First-principles data

Q: What does PET-OMat-S (machine-learned potential) give for TaAlCSi (R3m)?
A: The stiffness matrix element C44 is 72.41 GPa, the Poisson's ratio νH in the Hill approximation is 0.280, the longitudinal acoustic velocity (polycrystalline average) is 5.941 km s⁻¹, the transverse sound velocity vt of the polycrystalline aggregate is 3.287 km s⁻¹ and the Debye characteristic temperature from elastic data is 458.9 K.

Q: What does r²SCAN give for Hf2TiMoSi4 (Pmmm) (at 4 GPa)?
A: The maximum first-shell bond length around molybdenum is 2.898 angstrom and the relative volume change is -2.805 %.

Task: estimate the LDA result for Ga7P2As5 (R3m).
Answer: mean atomic volume 21.7 Å³/atom

Task: estimate the r²SCAN+rVV10 result for 2H-WSe₂ (+1.2% (0001) biaxial strain).
Answer: mean atomic volume 21.2 Å³/atom
As measured, unstrained WSe2 (P63/mmc) has a volume of 20.26 Å³/atom (diffraction).

Q: What does PBEsol give for a sheet of MoTiTe₄ (uniaxial strain of +1% parallel to the shortest primitive vector)?
A: The lattice parameter along the a axis is 3.311 angstrom, the unit-cell parameter b is 6.436 angstrom, the mean NN distance is 2.729 angstrom, the thickness t measured between outermost atomic centres is 4.169 angstrom, the shortest center-to-vertex distance in the Ti coordination polyhedron is 2.723 angstrom and the maximum first-shell bond length around titanium is 3.311 angstrom.

Task: estimate the PBEsol result for a sheet of MgI₂ (+0.8% in-plane uniaxial strain perpendicular to the shortest lattice vector) (remark: without LO-TO splitting).
Answer: highest optical phonon frequency at Γ 289 cm-1

Task: estimate the LDA result for Ti₂ZrSr₃O₉ (P-3m1).
Answer: mean atomic volume 12.2 Å³/atom

Task: estimate the PBEsol result for C40 CrSi₂ (uniaxial ε_[0001] = +3%, ε⊥ = 0).
Answer: mean NN distance 2.507 angstrom, shortest center-to-vertex distance in the Cr coordination polyhedron 2.509 angstrom and maximum first-shell bond length around chromium 2.524 angstrom

Task: estimate the PBEsol result for CdSO₄ (Cmcm).
Answer: calculated bandgap 3.00 eV

Q: What does PBEsol give for W₂HfTa₂C₅ (C2/m)?
A: The mean atomic volume is 10.9 Å³/atom.

Q: What does revPBE+D3 give for rhombohedral Sb2Se3 (R-3m)?
A: The bulk modulus is 33 GPa.
In the lab, Sb2Se3 (Pnma) shows a bulk modulus of 30 GPa (powder, pressure-volume equation of state).

Q: What does PET-OMAD-S (machine-learned potential) give for Sc4In3N7 (R3m)?
A: The bulk modulus is 189 GPa.

Q: What does PBE give for Ga₄P₂AsSb (P-42m) (same cell size and shape as In₄P₂AsSb)?
A: The bulk modulus is 17 GPa.

Task: estimate the WC result for HfMoCo2Si2 (Pmc21).
Answer: electronic DOS in a window of about ±0.4 eV centered on the Fermi energy 0.584 states/eV per atom

Task: estimate the PBEsol result for AlSc₂N₃ (Immm) ([001], [100] shear strain component = +6.75%).
Answer: mean NN distance 2.047 angstrom, shortest center-to-vertex distance in the Sc coordination polyhedron 2.098 angstrom and maximum first-shell bond length around scandium 2.290 angstrom

Task: estimate the rev-vdW-DF2 result for GaIn₇TeSe₇ (P3m1) ([11-20], [1-100] shear strain component = +4.5%).
Answer: strain energy per atom 3.765 meV atom⁻¹ and shear component of the stress tensor 0.881 GPa

Task: estimate the PBEsol result for Pt₂ZrSe₆ (P-3m1).
Answer: electronic DOS in a window of about ±0.2 eV centered on the Fermi energy 0.156 states/eV per atom

Q: What does WC give for PbBi₂ZnO₆ (R3)?
A: The calculated lowest direct band-gap energy E_dir is 1.909 eV.

Q: What does LDA give for NbTaN₂ (Fdd2)?
A: The electronic DOS in a window of about ±0.4 eV centered on the Fermi energy is 0.099 states/eV per atom.

Task: estimate the PBE result for Hg4S2SeTe (P3m1) (P3m1 order with 20% unlike pairs).
Answer: mean atomic volume 30.3 Å³/atom

Q: What does TPSS give for a sheet of MoSeTe?
A: The calculated lowest direct band-gap energy E_dir is 1.355 eV.

Task: estimate the revPBE result for KGeAsF2 (P-6m2) (at 1.5 GPa).
Answer: mean atomic volume 21.9 Å³/atom

Q: What does PET-MAD-S 1.6 (machine-learned potential) give for GaAlAsSb (R3m)?
A: The mean atomic volume is 25.8 Å³/atom.

Task: estimate the HSE06@PBE result for a sheet of MoWO₆ (εyy = +2%, other strain components zero, y in-plane and ⊥ shortest lattice vector) (remark: doubtful).
Answer: ionization potential (IP) 10.03 eV

Q: What does PET-OMAD-S+D3(BJ) (machine-learned potential) give for Mo₄S₃Te₅ (Pm) (remark: without LO-TO splitting)?
A: The highest optical phonon frequency at Γ is 402 cm-1.

Q: What does rev-vdW-DF2 give for PbSrPI (R3m)?
A: The ΔHf is -1.10 eV per atom.

Task: estimate the PBE result for Ge3Si (P-4m2) (+1.5% uniaxial strain along [100], other dimensions held).
Answer: mean NN distance 2.461 angstrom, shortest center-to-vertex distance in the Ge coordination polyhedron 2.448 angstrom and maximum first-shell bond length around germanium 2.501 angstrom

Task: estimate the LDA result for GaAlN₂ (Pmma).
Answer: calculated bandgap 1.51 eV

Task: estimate the HSE06@PBE result for CaF2 (Pmc21) (+3.38% shear strain between [100] and [010]).
Answer: calculated lowest direct band-gap energy E_dir 8.926 eV
In experiments on unstrained CaF2 (Fm-3m), the smallest direct gap is 12.1 eV (far-UV reflectance).

Task: estimate the PBEsol+D3(BJ) result for AgRbS (P4/nmm).
Answer: ΔHf -0.71 eV per atom

Task: estimate the PBE result for TiHfSrBaO₆ (Pmmm) ([001] axis strained uniaxially by -0.75%).
Answer: lattice parameter along the a axis 4.115 angstrom, unit-cell parameter b 5.777 angstrom, cell parameter along the c axis 5.724 angstrom, volumetric mass density 6.679 g cm⁻³, mean NN distance 2.178 angstrom and shortest center-to-vertex distance in the Ti coordination polyhedron 1.976 angstrom

Task: estimate the PBEsol result for ZrSnSe4 (P-4m2).
Answer: mean atomic volume 24.4 Å³/atom